DFT results

Crystal	Symmetry	System	Functional	Result	expt.
B₂NP	P6̄m2, No. 187	-	r2SCAN+rVV10	formation energy per atom 0.07 eV/atom	-
ordered Ti₀.₅Zr₀.₅O₂	P4̄m2, No. 115	-	DFT (PBEsol)	calculated energy band gap 2.35 eV	Ti0.5Zr0.5O2 (alloy, Pbcn): band gap 3.65 eV (diffuse reflectance at room temperature)
Zn₂GeSiN₄	Pc, No. 7	-	DFT (PBEsol)	shortest Ge–neighbor distance in the first coordination shell 1.843 Å; maximum first-shell bond length around germanium 1.866 Å	-
Li₄InVO₆	Cm, No. 8	-0.5% equibiaxial strain in (001)	DFT (PBEsol)	lattice parameter along the a axis 5.565 Å; lattice parameter b 9.885 Å; unit-cell parameter c 4.995 Å; crystallographic density Dx 3.499 g cm⁻³; average nearest-neighbour interatomic distance 1.805 Å; shortest O–neighbor distance in the first coordination shell 1.696 Å	-